Simulation summary

When ScInN2 (Cm) is calculated with HISS, the Debye characteristic temperature from elastic data is 435.5 K.
We ran PBEsol on InAl3AsBi3 (R3m) and found that its K_0 is 45 GPa.
We ran HISS on TaNi (P4/nmm) (+1.5% (001) biaxial strain) and found that its cell volume per atom is 14.3 Å^3/atom.
We ran HSE06 on Li3Tl (Fm-3m) (remark: without LO-TO splitting) and found that its highest optical phonon frequency at Γ is 343 cm-1.
When cubic TiS2 (Fd-3m) (-2.25% biaxial strain in the (110) plane, other dimensions held) is calculated with GFN1-xTB (tight binding), the lowest ω_opt(Γ) (< 0 if imaginary) is 30.11 cm-1.
When gallium tantalate (F-43m) is calculated with MACE-MPA-0+D3(BJ) (machine-learned potential), the Hill-averaged shear modulus G_H is 15.83 GPa, the E_Hill is 44.58 GPa, the polycrystalline Poisson's ratio ν (Hill average) is 0.408, the aggregate compressional wave velocity V_P is 5.463 km s⁻¹, the v_t (polycrystal) is 2.154 km s⁻¹ and the Debye characteristic temperature from elastic data is 246.8 K.
When WRe2S2Se4 (Cm) is calculated with rVV10, the cell volume per atom is 20.4 Å^3/atom.
When AgCuPS4 (I-4) (-3% (001) biaxial strain) is calculated with PET-OMAD-S (machine-learned potential) (remark: without LO-TO splitting), the highest optical phonon frequency at Γ is 512 cm-1.
When 2H-molybdenum ditelluride (P6_3/mmc) is calculated with HSE12s, the computed band gap E_g is 1.02 eV. As measured, it has a band gap of 0.88 eV (2H, 300 K, infrared measurement at ambient conditions).
We ran r2SCAN on B4N3As (P3m1) (+2.4% (0001) biaxial strain) and found that its lattice constant a is 2.802 Å, its lattice constant c is 9.247 Å, its mass per unit volume is 4.231 g cm⁻³, its average nearest-neighbor distance is 1.618 Å, its minimum first-shell distance around As is 1.881 Å and its longest center-to-vertex distance in the As coordination polyhedron is 2.061 Å.
We ran RS-DDH on Sc2ZnO4 (R3m) (at 4 GPa) and found that its computed lowest direct band-gap energy E_dir is 5.474 eV.
We ran GFN1-xTB (tight binding) on Ga4PAs2Sb (R3m) (remark: without LO-TO splitting) and found that its highest optical phonon frequency at Γ is 325 cm-1.
When Pd7Cu (Fm-3m) is calculated with PBEsol+SOC, the D(E) averaged from about 0.2 eV below to about 0.2 eV above E_F is 1.514 states/eV per atom.
When Ga2PAs (P3m1) is calculated with PBEsol, the cell volume per atom is 21.3 Å^3/atom.
We ran r2SCAN-L on Al2PAs (R-3m) (+1.6% biaxial strain in the (0001) plane) and found that its cell volume per atom is 17.4 Å^3/atom.
When TiPd2Sn (P4/mmm) is calculated with HSE06, the D(E) averaged from about 0.2 eV below to about 0.2 eV above E_F is 0.299 states/eV per atom and the avg. Fermi velocity v_F is 5.956 10⁵ m/s.
When Hf2SiPTe2 (P-4m2) is calculated with rev-vdW-DF2, the D(E) averaged from about 0.4 eV below to about 0.4 eV above E_F is 0.239 states/eV per atom.
We ran HISS+SOC on FrK3Cl4 (Cmmm) and found that its computed lowest direct band-gap energy E_dir is 6.487 eV, its Hill-averaged shear modulus G_H is 8.47 GPa, its E_Hill is 21.64 GPa, its polycrystalline Poisson's ratio ν (Hill average) is 0.278, its aggregate compressional wave velocity V_P is 3.103 km s⁻¹ and its v_t (polycrystal) is 1.721 km s⁻¹.
When YSI (R-3m) is calculated with PET-OMAD-S+D3(BJ) (machine-learned potential), the cell volume per atom is 28.7 Å^3/atom.
When Fr3Cs2HBr4 (C2/m) is calculated with PBEsol (remark: doubtful: the cell and its end members may not have kept one structure), the energy relative to the composition-weighted average of Fr5HBr4 and Cs5HBr4 in their I4/m forms is 0.751 meV/atom.
We ran PBEsol+DMFT on SrTiNiAs2 (I-4m2) and found that its max. long-lived d moment (PM state) is 0.079 Bohr magnetons, its largest unscreened (instantaneous) d-shell local moment is 1.614 Bohr magnetons and its quasi-particle mass in units of the bare band mass is 1.318.
We ran PET-OMat-S (machine-learned potential) on Ta3C2 (P4/mbm) and found that its K_0 is 267 GPa.
We ran PBEsol on ZnCdO2 (P4/mmm) (+3.6% uniaxial strain along [001], other dimensions held) (remark: without LO-TO splitting) and found that its highest optical phonon frequency at Γ is 400 cm-1.
We ran HSE06 on MoSnO4 (P2_13) (-1.5% (001) biaxial strain) and found that its computed band gap E_g is 3.87 eV.